HSE06 run on Cs2Pb2STe2 (C2/m) finished: calculated direct gap Eg,dir = 1.792 eV, directionally averaged hole effective mass (harmonic mean) = 1.013 m0
AM05 run on CaO4Y2 (Fd-3m) finished: calculated direct gap Eg,dir = 4.294 eV
GW (G₀W₀@r2SCAN) run on cesium hexafluorostannate(IV) (Fm-3m) finished: calculated direct gap Eg,dir = 10.14 eV
r2SCANh run on Lu2NbO7Y (Cmcm) finished: calculated direct gap Eg,dir = 4.089 eV
evGW@r2SCAN run on antimony(V) chloride (P21/c) finished: calculated direct gap Eg,dir = 4.886 eV
HSE06 run on Cd6STe5 (P3m1) finished: calculated direct gap Eg,dir = 1.203 eV, median of the optical transition energies = 5.056 eV
MN12-SX run on C2H10N2OSe3W (P21/c), lattice fixed to that of C2H10N2OS3W finished: calculated direct gap Eg,dir = 2.824 eV
HSE06 run on Al4As2GaInP4 (Cm), under uniaxial strain of +1.5% in the [001] direction finished: calculated direct gap Eg,dir = 2.408 eV
PBE0 run on MgBe4SSe4 (R3m), +3% biaxial strain in the (10-10) plane finished: calculated direct gap Eg,dir = 4.079 eV
evGW@r2SCAN run on AgAu3Ga4O8 (R-3m), lattice fixed to that of AgAu3In4O8 finished: calculated direct gap Eg,dir = 1.250 eV
DD-r2SCANH run on BaO8S2Sr (P-3m1) finished: calculated direct gap Eg,dir = 9.234 eV
DD-RSH-CAM run on La2STeH2 (P-3m1), +3% uniaxial strain along [1-100] finished: calculated direct gap Eg,dir = 2.560 eV
M06-SX run on β-SnSe (Cmcm), +3% biaxial strain in the (001) plane finished: calculated direct gap Eg,dir = 1.019 eV [lab value: unstrained SnSe (orthorhombic (GeS-type, Pnma)): smallest direct gap 1.07 eV (single crystal, 20 K, photoreflectance)]
HSE06 run on AlCd2O8Sc3 (R-3m) finished: calculated direct gap Eg,dir = 4.079 eV
HSE06 run on plumbic oxide (Pnma), (010) in-plane biaxial strain of -1.5% (remark: doubtful) finished: calculated direct gap Eg,dir = 0.537 eV
GW (G₀W₀@r2SCAN) run on C2N2 (Pbca), +2% biaxial strain in the (001) plane, other dimensions held finished: calculated direct gap Eg,dir = 9.224 eV
r2SCANh run on aluminium tetraoxycarbide (Cmc21), under uniaxial strain of +1% in the [100] direction finished: calculated direct gap Eg,dir = 5.139 eV, median of the optical transition energies = 10.53 eV
BLYP+D3(BJ) run on B3CsS5 (P1) finished: calculated direct gap Eg,dir = 2.584 eV
r2SCANh run on HgSe6Zn5 (P1) finished: calculated direct gap Eg,dir = 1.551 eV, median of the optical transition energies = 5.170 eV
HSE06 run on BaBiNaO6Ti (F-43m), (001) in-plane biaxial strain of +1% (remark: doubtful: two programs disagree under PBEsol) finished: calculated direct gap Eg,dir = 2.224 eV
B3PW91 run on GaAl4As5 (I-4m2), -1% uniaxial strain along [110] finished: calculated direct gap Eg,dir = 2.575 eV
r²SCAN run on ordered Cd0.25Zn0.75O (P-4m2), (001) in-plane biaxial strain of -2.25% finished: calculated direct gap Eg,dir = 0.588 eV [lab value: Cd0.25Zn0.75O (alloy, P63mc): band gap 2.46 eV (film, near-band-edge luminescence)]
SOGGA11-X run on Gd2S3-type yttrium(III) oxide (Pnma), (001) in-plane biaxial strain of +1.6% finished: calculated direct gap Eg,dir = 6.389 eV [lab value: unstrained Y2O3 (bixbyite, Ia-3): band gap 5.5 eV]
GW (G₀W₀@r2SCAN) run on Sr2Pb4O4BrCl3 (P1), -1% biaxial strain in the (001) plane finished: calculated direct gap Eg,dir = 3.558 eV
evGW0@r2SCAN run on C5H5Br2N (Pca21), external pressure of 6 GPa finished: calculated direct gap Eg,dir = 4.521 eV
HSE06 run on Cu2AlBSe4 (I-4) finished: calculated direct gap Eg,dir = 2.675 eV, directionally averaged hole effective mass (harmonic mean) = 0.492 m0
HSE06 run on anti-Ruddlesden-Popper Sr4Sb2O (I4/mmm) finished: calculated direct gap Eg,dir = 1.662 eV
GGA-PBEsol run on CaO4Sb2 (I4/mmm), lattice fixed to that of CaIn2O4 finished: calculated direct gap Eg,dir = 1.482 eV
GLLB-SC run on 2H-cadmium diiodide (P-3m1) finished: calculated direct gap Eg,dir = 3.948 eV [lab value: CdI2 (P63mc): smallest direct gap 3.8 eV (at an unstated temperature, by optical reflectivity, on a single crystal)]
GLLB-SC run on BaCuScSe3 (Cmcm), +3% [100] uniaxial strain, lateral dimensions fixed finished: calculated direct gap Eg,dir = 2.266 eV
HSE06 run on disodium sulfite (P21/c) finished: calculated direct gap Eg,dir = 6.634 eV
r2SCAN+D3(BJ) run on C4H5BrClN3 (P-1) finished: calculated direct gap Eg,dir = 2.597 eV